Pt₅P₂(001) in C2/c, 7.3 Å slab; r²SCAN; work function 5.15 eV
epsilon-indium monoselenide, indium-site iridium (site 2 of 2), 1 in every 16 substituted; vdW-DF3-opt2 (remark: doubtful); substitution energy 2.52 eV
strontium gallate in Fd-3m; HSE06; volume 12.5 Å³ per atom [measured: SrGa2O4 (P21/c): volume 14.42 Å³/atom (diffraction)]
RbFeGaF6 in P312; BLYP; largest spin moment on one atom 3.620 μB
Zr₄RuPd in P4/mmm; r²SCAN; density of states within about 0.4 eV of the Fermi level 0.760 states/eV per atom
Sc₄SbAs₃O₁₂ in R3m; PBEsol; bulk modulus 89 GPa
B2 osmium monosilicide, osmium-site ruthenium, 1 in every 16 substituted; r2SCAN+SOC; density of states within about 0.4 eV of the Fermi level 0.125 states/eV per atom
UAu₂Al₂ in Cmme, uranium-site lanthanum, 1 in every 6 substituted; PBEsol (remark: not the ground state); density of states within about 0.4 eV of the Fermi level 1.483 states/eV per atom; spin polarisation near the Fermi level 63.39 %; net spin moment of the cell 12.07 μB; largest spin moment on one atom 2.247 μB
MnGa₃ in Fmmm; PBEsol+DMFT; largest lasting moment of a d shell in the paramagnet 2.774 μB; largest instantaneous moment of a d shell 3.128 μB
vanadium(III) sulfide(11-20) in R-3c, 11.2 Å slab; HISS; largest spin moment on one atom 1.904 μB
Li₃AgHg₂Si₂Se₈ in P1; PBEsol; calculated band gap 0.82 eV
CuInAl4O8 in F-43m, neutral Cu-on-In antisite, 56-atom cell; r²SCAN; mean outward shift of the defect site's first shell of neighbours -0.010 Å; largest shift of a host atom 0.054 Å
MnNiCu₂(100) in I4/mmm, 3.5 Å slab; HSE06; work function 3.95 eV
Ag₄CdGe₂S₇ in Cc, sulfur-site arsenic (site 2 of 7), 1 in every 14 substituted; PBEsol (remark: doubtful: the moment doesn't fit the electron count, so bands are partly filled on this k-mesh); net spin moment of the cell 0.556 μB; largest spin moment on one atom 0.124 μB
CdSbO₂Cl(010) in P2₁/m, 12.0 Å slab; MACE-MPA-0 (machine-learned potential); surface energy 0.37 J/m²
Ga₂S₂Te(010) in Cc, 13.9 Å slab; LDA; calculated band gap 0.77 eV
Hf₆HgPb₂ in P-62m; PBEsol; volume 21.9 Å³ per atom
Sc₄HfAl₂(11-20) in R-3m, 9.6 Å slab; HISS; work function 3.63 eV
Hf₂Ti₃Ge₄ in P2₁/c; HSE06 (remark: doubtful: it includes the strain energy of another functional's geometry); formation energy -0.84 eV per atom
K₂NaBi in P6₃/mmc, neutral sodium vacancy defect, simulation box of 32 atoms; HSE06; net spin moment of the cell 3 μB; largest spin moment on one atom 0.274 μB
MgNbCo₂(110) in Fm-3m, 4.2 Å slab; rVV10+SOC; density of states within about 0.2 eV of the Fermi level 0.998 states/eV per atom; largest spin moment on one atom 0.000 μB
RuPdGaAl in F-43m; MACE-MPA-0 (machine-learned potential); shear modulus (Hill average) 69.67 GPa; Young's modulus (Hill average) 186.5 GPa; elastic constant C11 260.7 GPa; elastic constant C12 158.6 GPa; elastic constant C44 85.78 GPa; Poisson's ratio (Hill average) 0.339
Pd6Cu2Ge in C2/m; PET-OMat-S (machine-learned potential); lowest optical phonon at the zone centre (negative if imaginary) 47.01 cm⁻¹
Ca3Sb2S4Te2 in R-3m, P substituting for S (next to 3 Ca and 3 Sb), 1 in 16; BEEF-vdW; net spin moment of the cell 0.980 μB; largest spin moment on one atom 0.147 μB
Na₃Sr₃La₃O₂F₁₆ in P1, dopants far apart; PBEsol; net spin moment of the cell 2 μB; largest spin moment on one atom 0.870 μB
ZnCu₂Al₂Te₆ in P1; r²SCAN; density 5.297 g/cm³; mean distance to the nearest neighbour 2.573 Å; lattice constant a 7.265 Å; lattice constant b 7.272 Å; lattice constant c 8.043 Å; mean distance from Zn to its 4 nearest neighbours 2.644 Å
Y₄CN(110) in Imma, 5.0 Å slab; PBEsol; surface energy 1.00 J/m²
Mg₄Rh₃Cu(100) in I4/mmm, 4.4 Å slab; r²SCAN; work function 3.85 eV
Sc₃Cu₂Zn in P4/mmm, zinc-site mercury, 1 in every 4 substituted; r²SCAN; lattice constant a 3.274 Å; lattice constant c 9.964 Å; mean distance from the doped site to its 8 nearest neighbours 2.948 Å; change in volume per atom 1.415 %
Yb₃Cu₄Si₄ in C2/m, silicon-site bismuth (6-fold site), 1 in every 12 substituted; r²SCAN; lattice constant a 7.784 Å; lattice constant b 13.63 Å; lattice constant c 4.168 Å; mean distance from the doped site to its 6 nearest neighbours 2.777 Å; change in volume per atom 3.029 %
MnVP₂O₈F₂ in P-1; HSE06; calculated widest gap near the Fermi level 2.235 eV; calculated gap between filled and empty levels 2.235 eV; largest spin moment on one atom 3.496 μB
BaY₂O₂(101) in I4/mmm, 7.7 Å slab; r²SCAN; density of states within about 0.2 eV of the Fermi level 0.483 states/eV per atom